Calculated properties

- TaNbN2 (space group P-6m2), +3% (11-20) biaxial strain, out-of-plane dimension fixed: DFT-PBEsol calculated E_g 0.00 eV
- SiGe (space group P-6m2), -0.8% (0001) biaxial strain: DFT (r2SCAN) strain-induced change in total energy 1.884 meV per atom, ⟨σ_∥⟩ (tension positive) -1.796 GPa
- GeS, sheet, on the lattice of GeSe: DFT-PBEsol m_h* (harmonic average over directions) 0.310 m_0
- BaAg2S2 (space group P-3m1): PBE+D3(BJ) m_e* 0.15 m_0
- NbTaSi2 (space group Pmm2), at 2.5 GPa: DFT-PBE mean atomic volume 15.6 Å³/atom
- L10 NiPt (space group P4/mmm): DFT-PBE N(E) within ~0.2 eV of E_F 1.466 states/eV per atom, mean Fermi speed 3.294 10⁵ m/s, spin polarization around the Fermi energy -54.82 %, highest spin moment of any atom 0.751 μ_B; vs measured: Ni0.5Pt0.5 (alloy, Fm-3m): ordered moment 0.28 μB (for Ni, magnetic diffuse neutron scattering)
- iron monosilicide (FeSi) (space group P213), constrained to the RuSi lattice: PW91 N(E) within ~0.2 eV of E_F 0.878 states/eV per atom, spin polarization around the Fermi energy -73.43 %, highest spin moment of any atom 1.159 μ_B
- rock-salt silver chloride, initial symmetry P21/m: DFT (r2SCAN) ΔE_f -0.64 eV/atom; vs measured: formation enthalpy -0.65849 eV/atom (cerargyrite, 298 K)
- Ga6PN5 (space group P31m), +1.5% (0001) biaxial strain, out-of-plane dimension fixed: HSE06@PBE calculated lowest direct bandgap 2.274 eV
- K4Cl3Br (space group Pmmm): HSE06@PBE calculated E_g 6.02 eV
- Co5Pd3 (space group Pm), -1% (100) biaxial strain: MEAM (force field) strain-induced change in total energy 2.881 meV per atom, ⟨σ_∥⟩ (tension positive) -3.714 GPa
- GeSi4C (space group P3m1), +1% (0001) biaxial strain: DFT-PBEsol N(E) within ~0.2 eV of E_F 0.132 states/eV per atom, strain-induced change in total energy 1.944 meV per atom, ⟨σ_∥⟩ (tension positive) 1.864 GPa
- Mg3Sb2 (space group P-3m1): PET-OMat-S (machine-learned potential) wavenumber of the lowest-lying optical phonon at the Brillouin zone centre (negative if imaginary) 71.28 1/cm
- wurtzite magnesium telluride (space group P63mc), under 2 GPa pressure: DFT-PBEsol mean atomic volume 31.7 Å³/atom; vs measured: MgTe (P63mc) at ambient pressure: volume 32.42 Å³/atom (diffraction)
- lithium arsenide (Li3As) (space group P63/mmc): DFT-PBEsol mean atomic volume 16.0 Å³/atom; vs measured: volume 16.27 Å³/atom (diffraction)
- GaBP2 (space group P-4m2): PET-MAD-S 1.6 (machine-learned potential) mean atomic volume 15.6 Å³/atom
- GeTi2SnO6 (space group P4/mmm): MACE-MPA-0 (machine-learned potential) Voigt–Reuss–Hill shear modulus 69.29 GPa, E_Hill 182.8 GPa, c11 278.5 GPa, c12 118.8 GPa, c13 111.0 GPa, c33 278.8 GPa
- Ba3Ti2SnO9 (space group Amm2), ε_[001] = +1.6%, uniaxial: SevenNet-l3i5 (machine-learned potential) mean atomic volume 13.8 Å³/atom
- Au4In7Bi (space group Amm2), +2.4% (100) biaxial strain: PET-OMat-S (machine-learned potential) mean atomic volume 26.1 Å³/atom
- Cd4Mg3ZnTe8 (space group I-4m2), at 1.5 GPa: DFT-PBE mean atomic volume 34.0 Å³/atom
- MgZnGeO4 (space group I212121), ε_[010] = -1.2%, uniaxial: DFT-PBE a-axis length 6.803 Å, cell length b 7.053 Å, c-axis lattice parameter 7.310 Å, mass density 4.286 g/cm³, ⟨d_NN⟩ 1.840 Å, shortest Mg nearest-neighbour distance 1.983 Å
- Sc4YN5 (space group I4/mmm), ε_[001] = -1%, uniaxial: DFT-PBEsol a-axis length 3.239 Å, c-axis lattice parameter 22.51 Å, mass density 4.766 g/cm³, ⟨d_NN⟩ 2.199 Å, shortest N nearest-neighbour distance 2.174 Å, maximum first-shell N–neighbour separation r_max 2.358 Å
- GaAlN2 (space group P3m1), +0.5% (0001) biaxial strain: HSE06@PBE calculated lowest direct bandgap 4.064 eV
- InGa2Al3N6 (space group Cm), +2.4% (010) biaxial strain: DFT-PBE (remark: doubtful) m_h* (harmonic average over directions) 0.599 m_0
- Sr2ZrTiO6 (space group I4/m): DFT (r2SCAN) (remark: doubtful) m_h* (harmonic average over directions) 1.868 m_0
- MoSn3S8 (space group R-3m): MACE-MPA-0 (machine-learned potential) wavenumber of the lowest-lying optical phonon at the Brillouin zone centre (negative if imaginary) -45.84 1/cm
- Ni4GeSi3 (space group Amm2), +0.75% (001) biaxial strain: DFT (LDA) N(E) within ~0.2 eV of E_F 0.278 states/eV per atom, strain-induced change in total energy 1.249 meV per atom, ⟨σ_∥⟩ (tension positive) 2.362 GPa
- InBN2 (space group P3m1): DFT (r2SCAN) mass density 6.039 g/cm³, ⟨d_NN⟩ 1.705 Å, a-axis length 3.068 Å, c-axis lattice parameter 5.181 Å, ⟨d⟩ from the In site to its 4 NNs 2.080 Å
- Pb2BiNbO6 (space group P4/mmm): DFT-PBEsol electronic density of states at the Fermi level N(E_F) 0.207 states/eV per atom
- 3C-silicon carbide (space group F-43m), ε_[110] = -1.5%, uniaxial: DFT-PBE wavenumber of the lowest-lying optical phonon at the Brillouin zone centre (negative if imaginary) 775.1 1/cm, average high-frequency dielectric constant 6.978, static refractive index n(0) averaged over directions 2.642; vs measured: unstrained SiC (3C, F-43m): electronic permittivity 6.52 (300 K); unstrained SiC (β, F-43m): refractive index 2.6525 (at 589 nm)
- ScY2AlN4 (space group Cmmm): DFT-PBE (remark: doubtful: it includes the strain energy of another functional's geometry) ΔE_f -1.37 eV/atom
- NiFe (space group Pm-3m): PET-OMat-S (machine-learned potential) mean atomic volume 11.4 Å³/atom; vs measured: NiFe (P4/mmm): volume 11.49 Å³/atom (diffraction)